Crystal, Symmetry, System, lab value, Functional, Remark, Result
Li2PdH4, I4/mmm, "neutral H vacancy, 28-atom cell", -, DFT-HSE06, -, calculated widest DOS gap near the Fermi level EF 1.214 eV; calculated energy separation between the highest filled and lowest empty states 0.289 eV; total spin moment ms of the cell 0.999 μ_B; max. atomic spin moment ms 0.378 μ_B
SrGaAl2As, #156, -, -, SevenNet-l3i5 (machine-learned potential), without LO-TO splitting, highest Γ-point phonon frequency 277 cm^-1
GeO2, #65, "B-for-Ge substitution (site 2 of 2), under +0.75% of biaxial strain in the (110) plane, 25% B", -, LAK, -, total spin moment ms of the cell 1 μ_B; max. atomic spin moment ms 0.376 μ_B
Zn4TiSiO8, #216, -, -, DFT-PBEsol, -, K0 188 GPa
Na5MnO4, #31, "N-for-O substitution (site 1 of 3), 12.5% N", -, DFT-PBE, -, lattice parameter a 7.828 Å; unit-cell parameter b 6.093 Å; lattice parameter c 5.930 Å; mean shortest interatomic distance from the doping site 1.732 Å; atomic volume change ΔΩ/Ω0 0.935 %
TlBiS2, #166, "(11-20) face, 8.2 Å film", -, DFT-PBEsol, -, mean nearest-neighbor separation 2.688 Å; slab thickness between the outermost nuclei 6.455 Å; minimum distance between any two atoms 2.564 Å
TiSi3C4, #160, "neutral interstitial H, 32-atom cell, from the pure elements", -, DFT-PBEsol, -, formation energy 0.6 eV
BiScAl2O6, #146, -, -, DFT-r2SCAN, -, calculated widest DOS gap near the Fermi level EF 3.501 eV; calculated energy separation between the highest filled and lowest empty states 3.501 eV
TiPtSiGe, #26, "(010) face, 13.1 Å film", -, PET-OMAD-S (machine-learned potential), -, surface energy σ 1.6 J/m²
K2MgH2F2, #139, -, -, DFT-PBEsol, -, volume per atom 15 A^3/atom
AlIn3P2O10, #1, -, -, DFT-PBEsol, -, volume per atom 12 A^3/atom
C14 Laves phase NbFe2, P63/mmc, -, -, DFT-PBE, doubtful, average DOS within approximately ±0.4 eV of the Fermi level 1.253 states/eV per atom; spin polarisation of the electronic states near the Fermi level 2.15 %; max. atomic spin moment ms 1.038 μ_B
NiAs-type SnCu, -, "neutral interstitial O, 32-atom cell", -, DFT-PBEsol, -, average DOS within approximately ±0.4 eV of the Fermi level 0.323 states/eV per atom
NiAs2, -, "(111) film, about 10 Å thick, with Bi for the outermost As", -, revPBE, -, work function 3.9 eV
Ni4AgCuSnSb, I-4m2, -, -, DFT-r2SCAN, -, average DOS within approximately ±0.4 eV of the Fermi level 0.505 states/eV per atom
Fe, #225, "(111) face, 13.8 Å film", "Fe (δ, Im-3m): mean surface energy = 2.08 J/m² (at the melting point)", EAM (force field), -, surface energy σ 2.2 J/m²
InGa5N6, R3, "neutral N vacancy (site 3 of 4), 24-atom cell", -, DFT-PBEsol, -, average outward displacement of the defect's nearest neighbors -0.085 Å; largest host-atom relaxation distance 0.356 Å
Re2Al, #139, "Ti-for-Re substitution, 1 in 18", -, LAK, doubtful: it includes the strain energy of another functional's geometry, energy of substitution -0.1 eV
PbO, #31, "free-standing 2D crystal, 1 layer", "bulk PbO (P4/nmm): smallest direct gap = 2.84 eV (300 K, optical absorption)", r²SCAN+D3(BJ), -, calculated direct band gap 2.848 eV
tetragonal HfO2, -, "(100) face, 3.6 Å film", "bulk HfO2 (monoclinic, P21/c): smallest direct gap = 5.61 eV (powder, 300 K, diffuse reflectance)", DFT-r2SCAN, -, calculated direct band gap 4.527 eV
4H-ZnS, -, "(11-20) face, 7.6 Å film", "ZnS (cubic, F-43m): electron affinity = 3.9 eV (298 K)", HSE06@PBE, -, electron affinity (EA) 3.1 eV
tetragonal BaTiO3, P4mm, -, band gap = 3.3 eV (n-type), r²SCANh, -, calculated widest DOS gap near the Fermi level EF 3.028 eV; calculated energy separation between the highest filled and lowest empty states 3.028 eV
NiCuAl2, #123, "(110) face, 8.3 Å film", -, DFT-PBEsol, -, average DOS within approximately ±0.2 eV of the Fermi level 0.376 states/eV per atom
CdSnSb2, #156, "(11-20) face, 9.2 Å film", -, DFT (LDA), -, valence band maximum below the vacuum level 4.8 eV